Calculated properties

HSE06 gives the (010) surface of Li2TaO3 (C2/m) (4.4 Å film) a theoretical band gap of 3.01 eV.
HSE06 predicts that a neutral nitrogen vacancy (V_N) (site 2 of 4) in Ga2AlN2As (Pm, No. 6) (24-atom cell, from the pure elements) (remark: doubtful: it includes the strain energy of another functional's geometry) has a formation energy of 2.14 eV.
MS0 predicts that substitutional zirconium (Zr_Ag) in hcp Ag (P63/mmc, No. 194) (1 in 36) has a density of states within about 0.4 eV of the Fermi level of 0.338 states/eV per atom.
r²SCAN gives wolframite-type MgMoO4 a formation energy of -2.54 eV/atom. In experiments on MgMoO4 (C2/m), the formation enthalpy is -2.4205 eV/atom (298 K).
HSEsol predicts that niobium substituting for titanium (Nb_Ti) in Zr5Ti2N7 (I4/mmm, No. 139) (10% Nb) has a density of states within about 0.4 eV of the Fermi level of 0.309 states/eV per atom.
optPBE-vdW predicts that Ta2CoSi2(100) (C2/m, No. 12) (16.8 Å film) has a density of states within about 0.2 eV of the Fermi level of 0.601 states/eV per atom.
PBEsol gives Ba2PdPH(010) (P21/m, No. 11) (6.6 Å film) an electron affinity of 1.87 eV.
PET-OMAD-S (machine-learned potential) predicts that a neutral tantalum vacancy (V_Ta) (next to 2 As and 4 P) in Ta3Nb3AsP5 (P1, No. 1) (48-atom cell, from the pure elements) has a formation energy of 2.95 eV.
HSE06 gives RhCo4 (I4/mmm, No. 139) a theoretical band gap of 0.00 eV.
r²SCAN predicts that perovskite CaCrO3 (remark: not the ground state) has a lattice constant a of 5.348 Å, a lattice constant b of 7.439 Å, a lattice constant c of 5.255 Å, a density of 4.450 g/cm³, a mean distance to the nearest neighbour of 1.980 Å and a shortest distance between two atoms of 1.896 Å. Experimentally, it has a = 5.322 Å (neutron powder diffraction, on the paper's own axes).
HSE06 predicts that bromine substituting for sulfur (Br_S) (site 2 of 2) in Tl3BS3 (P21/m, No. 11) (1 in 12) has a theoretical widest gap near the Fermi level of 1.474 eV and a theoretical gap between filled and empty levels of 0.000 eV.
B3PW91 predicts that mercury substituting for aluminum (Hg_Al) in titanite-type CaAlTaO5 (1 in 4) has a theoretical widest gap near the Fermi level of 3.325 eV, a theoretical gap between filled and empty levels of 1.309 eV, a net spin moment of the cell of 1 μB and a largest spin moment on one atom of 0.305 μB.
HSE12 predicts that a 2D sheet of SbSeCl (P3m1, No. 156) (1 layer) has a theoretical band gap of 2.18 eV.
PBEsol gives Cr substituting for Zn in wurtzite ZnSe (P63mc) (1 in 18) a net spin moment of the cell of 4 μB and a largest spin moment on one atom of 3.428 μB.
LDA+U predicts that TlCrBF6 (P1, No. 1) has a theoretical band gap of 2.57 eV.
r²SCAN gives Ba2Ge2As3P (C2, No. 5) a transverse speed of sound in a polycrystal of 2.056 km/s and an elastic Debye temperature of 225.5 K.